Q: What does r2SCAN give for Ge4 Sc2 W3 in #62?
A: The computed energy band gap is 0.0 eV.

Experiment gives PbHfO3 (perovskite, Pbam) a band gap of 3.4 eV (optical measurement).
Q: What does HSE06 give for PbHfO3 (lead hafnium oxide) in #148?
A: The computed energy band gap is 3.9 eV.

Task: estimate the r²SCANh result for Hf1 O40 Pb24 Ti7 in #1.
Answer: computed energy band gap 3.6 eV

Q: What does r2SCAN give for In2 Sn1 Y1 in #123?
A: The computed energy band gap is 0.0 eV.

Q: What does GW (G0W0@r²SCAN) give for ordered MgTe0.8S0.2 in #119 (start: r²SCAN)?
A: The computed energy band gap is 3.9 eV.

Task: estimate the GW (G0W0@r²SCAN) result for Ag2CdSiTeSe3 in Cm (start: r²SCAN).
Answer: computed energy band gap 1.4 eV

Task: estimate the r2SCAN result for Laves phase Mg2Cu3Si.
Answer: computed energy band gap 0.0 eV

Task: estimate the r²SCANh result for Cd1 Cu2 In2 Se5 in #8.
Answer: computed energy band gap 0.5 eV

Q: What does HSE06 give for InAl7N8 in Cm?
A: The computed energy band gap is 4.6 eV.

Task: estimate the r²SCAN0 result for Ba1 O32 Sr23 Zr4 in #65.
Answer: computed energy band gap 6.1 eV

Task: estimate the r2SCAN result for Zr5TaSi4 in P4/mbm.
Answer: computed energy band gap 0.0 eV

Q: What does HSE06 give for Ba3 In2 O5 Te1 in #123?
A: The computed energy band gap is 0.7 eV.

Q: What does HSE06 give for Mg2 O3 V1 in #139?
A: The computed energy band gap is 2.5 eV.

Task: estimate the HSE06+D3 result for Cd2 S3 Zn1 in #44.
Answer: computed energy band gap 2.5 eV

Q: What does evGW0 give for C1 N4 Si2 in #41?
A: The computed energy band gap is 7.4 eV.

Q: What does DD-r²SCANH with spin-orbit coupling give for Cu2 In2 S5 Zn1 in #8?
A: The computed energy band gap is 1.2 eV.

Q: What does HSE06 give for Bi12 Mn1 O28 Ta3 in #1?
A: The computed energy band gap is 0.8 eV.

In the lab, Al2O3 (C2/m) shows a band gap of 7.4 eV (θ).
Q: What does an optimally tuned hybrid give for theta-aluminium oxide?
A: The computed energy band gap is 8.4 eV.

Task: estimate the HSE06 result for O6 Pa2 Pr1 in #164 (remark: 4f levels left out).
Answer: computed energy band gap 0.0 eV

Q: What does HSE06 give for Ca3Co2O7 in Cmc21?
A: The computed energy band gap is 1.7 eV.

Task: estimate the HSE06 result for MgVO3 in P-1.
Answer: computed energy band gap 3.0 eV

Task: estimate the r2SCAN result for K2WO4 (potassium wolframate) in #12.
Answer: computed energy band gap 5.2 eV

Q: What does HSE06 give for Al16 O64 Si16 Sn1 Sr7 in #147?
A: The computed energy band gap is 5.8 eV.

Q: What does HSE06 give for Hf12 O32 Os1 Sn3 in #5?
A: The computed energy band gap is 2.1 eV.